Simulation summary

At the GGA-PBEsol level, PbCd5Te5S (space group R3, No. 146) shows a K0 of 37 GPa. According to PET-OMat-S (machine-learned potential), AuAgAl2 (space group P4/mmm, No. 123) has a ΔEf of -0.15 eV/atom. At the HSE level, Na5CuSbAs (space group R3m, No. 160) shows a mass per unit volume of 3.143 g/cc, a mean nearest-neighbour distance of 2.834 angstrom, a cell parameter a of 5.170 angstrom, a length of lattice vector c of 25.69 angstrom and a d_avg (Na site to first-shell neighbours) of 3.551 angstrom. At the r2SCAN+D3(BJ)-ATM+SOC level, ScAlCl6 (space group C2) shows an average volume per atom of 24.3 Å³/atom. At the HSE06@PBE level, elpasolite-type Rb2NaAlF6 shows a calculated band gap Eg of 9.48 eV. According to r²SCAN, ordered GaP0.6Sb0.4 (space group Imm2, No. 44) has a ΔEf of -0.36 eV/atom. According to GGA-PBEsol, Sr2OI2 (space group Ibam, No. 72) (+2% equibiaxial strain in (100), other strain components zero) has a static dielectric constant κ of 12.1. According to PBE0, BSi2As (space group I-42d, No. 122) (-0.75% isotropic strain within the (001) plane) (remark: doubtful) has a calculated band gap Eg of 1.26 eV. According to WC, Ca2SnS3 (space group P-3m1, No. 164) has a hole effective mass mh* harmonically averaged over directions of 0.426 m_0. At the PET-OMat-S (machine-learned potential) level, VMoNbC3 (space group Imm2, No. 44) shows a ΔEf of -0.28 eV/atom. At the N12 level, Li2AlIrO4 (space group P2/m) shows a θD from the mean sound velocity of 525.3 K. At the r²SCAN level, BaCaAg2As2 (space group P-3m1, No. 164) (remark: without LO-TO splitting) shows a maximum zone-center phonon frequency (no LO-TO splitting) of 199 cm-1. According to HSE, Mg3CdSSeTe2 (space group Cm) has a calculated band gap Eg of 2.38 eV. At the AM05 level, Co3InC (space group Pm-3m, No. 221) shows a D(E) averaged from about 0.4 eV below to about 0.4 eV above EF of 0.875 states/eV per atom. At the PET-OMAD-S (machine-learned potential) level, In2B5P3As4 (space group R3m) shows a ΔEf of 0.02 eV/atom. According to r²SCAN, Pd3PtIn4 (space group Pm, No. 6) has a mass per unit volume of 11.07 g/cc, a mean nearest-neighbour distance of 2.757 angstrom, a cell parameter a of 5.537 angstrom, a unit-cell edge length b of 4.472 angstrom, a length of lattice vector c of 5.899 angstrom and an interaxial angle β in the conventional cell of 90.67 deg. According to GGA-PBEsol, MnGa (space group Cmcm, No. 63) (remark: without LO-TO splitting) has a maximum zone-center phonon frequency (no LO-TO splitting) of 295 cm-1. According to WC, YAu2Si2 (space group I4/mmm, No. 139) has a ΔEf of -0.63 eV/atom. According to GGA-PBEsol, InAl3Sb2As2 (space group R3m) has a ΔEf of -0.21 eV/atom. According to r2SCAN+D3(BJ), ordered Cs1.5Rb0.5Te (space group P-4m2, No. 115) has a me* of 0.33 m_0. According to LAK, BaSrAs2 (space group P-6m2) has a calculated smallest direct gap of 1.229 eV. At the optB86b-vdW level, SnGeSTe (space group Pm, No. 6) (+1% isotropic strain within the (100) plane) shows an elastic strain energy of 1.110 meV/atom and an average in-plane stress (tensile positive) of 0.644 GPa. According to CAM-B3LYP, wurtzite boron monophosphide (-1.6% [11-20] uniaxial strain) has an average volume per atom of 11.4 Å³/atom. In experiments on unstrained BP (F-43m), the volume is 11.77 Å³/atom (diffraction). At the HISS level, kesterite-type copper zinc tin sulphide (+1.2% isotropic strain within the (001) plane) shows a calculated smallest direct gap of 2.053 eV, an elastic strain energy of 1.526 meV/atom and an average in-plane stress (tensile positive) of 1.010 GPa.